When CaGe2P2 in R-3m ((0001)-plane biaxial strain: +1.6%) is calculated with PET-MAD-S 1.6 (machine-learned potential), the average volume per atom is 21 A^3/atom. When layered lithium niobite is calculated with r²SCAN, the harmonic average of the effective mass of holes over crystal directions is 0.660 m_0. We ran MACE-MPA-0 (machine-learned potential) on KMg4As3 in R-3m and found that its lowest ω_opt(Γ) (< 0 if imaginary) is 57.00 cm-1. When cobalt distannide in I4/mcm (+2% axial strain in the [100] direction) is calculated with PBEsol, the mean density of states in a window of roughly ±0.2 eV centred on EF is 0.492 states/eV per atom, the total energy per atom referenced to zero strain is 4.197 meV atom⁻¹ and the σ_uniaxial (tensile > 0) is 3.879 GPa. We ran r²SCAN+rVV10 on Ge2Bi2S5 in P-3m1 ((0001)-plane biaxial strain: +1.2%) and found that its median photon energy hν for optical transitions is 2.895 eV, its total energy per atom referenced to zero strain is 2.178 meV atom⁻¹ and its avg. in-plane stress (+ = tension) is 1.326 GPa. We ran HSE06+D3 on C5H8Te3 in C2/c (at p = 4 GPa) and found that its computed E_gap is 1.0 eV. We ran PBEsol on MnFe3Co2Ni2 in Amm2 (at 15 GPa) and found that its average volume per atom is 10 A^3/atom. When ordered In0.875Al0.125As in Amm2 is calculated with PBEsol, the E_f is -0.2 eV atom⁻¹. When MgSn3 in Pm-3m is calculated with r²SCAN, the mean density of states in a window of roughly ±0.2 eV centred on EF is 0.410 states/eV per atom. We ran mBJ on Cs2MgClI3 in Immm (remark: doubtful) and found that its harmonic average of the effective mass of holes over crystal directions is 7.916 m_0. When Cr3Si in Fm-3m is calculated with MACE-MPA-0 (machine-learned potential), the average volume per atom is 11 A^3/atom. Experiment gives Cr3Si (Pm-3n) a volume of 11.81 Å³/atom (diffraction). When ZrGa in Cmcm is calculated with HSE06, the average volume per atom is 19 A^3/atom. Measurements on ZrGa (I41/amd) find a volume of 19.20 Å³/atom (diffraction). When Cu9Cd2Ge in P4/mmm is calculated with r²SCAN, the E_f is 0.1 eV atom⁻¹. We ran LDA on IrPd2Ge4 in P-1 (+2% axial strain in the [001] direction) and found that its mean density of states in a window of roughly ±0.2 eV centred on EF is 0.331 states/eV per atom. We ran PBEsol+DMFT on Hf2CrMn3 in R-3m ((10-10)-plane biaxial strain: +1.2%) and found that its computed E_gap is 0.0 eV. We ran PBEsol+U+SOC on RbCrS2O8 in P-3 (using the KCrS2O8 cell parameters) and found that its maximum site-projected spin moment is 2.927 μ_B and its magnitude of the largest atomic orbital magnetic moment is 0.037 μ_B.